Simulation summary

WSiC2(11-20) [#160] (d_slab = 6.2 Å) was studied in GGA-PBEsol (remark: doubtful: the gap is so narrow that the bands may be crossed or inverted), where its theoretical lowest direct band-gap energy E_dir equals 0.323 eV.

Within HSE06@PBE, a freestanding sheet of Sn2PtS2Se4 [#8] (number of layers: 2) is found to have a theoretical lowest direct band-gap energy E_dir of 1.472 eV.

The (11-20) surface of MgCdTe2 [R3m] (4.6 Å film) was studied in HSE, where its theoretical lowest direct band-gap energy E_dir equals 3.133 eV.

Within LDA, ordered Ga0.5Al0.5As(010) [#8] (d_slab = 4.0 Å) is found to have a theoretical lowest direct band-gap energy E_dir of 1.884 eV.

Within LDA, ordered ZnS0.5Se0.5 [#156] is found to have a theoretical lowest direct band-gap energy E_dir of 1.656 eV.

Within LDA, Hf2ZrS3Se3 [#8] is found to have a theoretical lowest direct band-gap energy E_dir of 0.642 eV.

Within PW91, YSc2In2N5 [#44] is found to have a theoretical lowest direct band-gap energy E_dir of 1.010 eV.

Cd2ZnS2Se [#156] was studied in PBE0@PBE, where its theoretical lowest direct band-gap energy E_dir equals 2.212 eV.

The (11-20) surface of CdHgS2 [R3m] (6.2 Å film) was studied in HSE06@PBE, where its theoretical lowest direct band-gap energy E_dir equals 2.154 eV.

Within AM05, a (110) slab of Lu2Si2O7 (lutetium disilicate) [#12] (d_slab = 15.9 Å) is found to have a theoretical lowest direct band-gap energy E_dir of 4.254 eV. When bulk Lu2Si2O7 (C2/m) is measured, the optical gap is 7.15 eV (10 K, exciton peak in synchrotron VUV luminescence excitation).

MgHgZnTe3(11-20) [#156] (d_slab = 11.2 Å) was studied in GGA-PBEsol, where its theoretical lowest direct band-gap energy E_dir equals 1.248 eV.

Within GGA-PBE, the (11-20) surface of Al2CS [R3m] (3.5 Å film) is found to have a theoretical lowest direct band-gap energy E_dir of 1.844 eV.

A (001) film of HfTiO4 (about 7 Å thick (on the ordered crystal's own axes)) was studied in HSE, where its theoretical lowest direct band-gap energy E_dir equals 5.042 eV.

Within r²SCAN, rock-salt magnesium monosulfide(001) (d_slab = 13.1 Å) is found to have a theoretical lowest direct band-gap energy E_dir of 3.795 eV.

Within LDA, a freestanding sheet of 1T-hafnium(IV) selenide (number of layers: 3) is found to have a theoretical lowest direct band-gap energy E_dir of 1.348 eV. Experiment gives bulk HfSe2 (1T, P-3m1) a smallest direct gap of 2.02 eV (reflectivity).

hexagonal yttrium sesquioxide [#164] was studied in LDA, where its theoretical lowest direct band-gap energy E_dir equals 4.399 eV. Experiment gives Y2O3 (Ia-3) a band gap of 5.6 eV (approximate).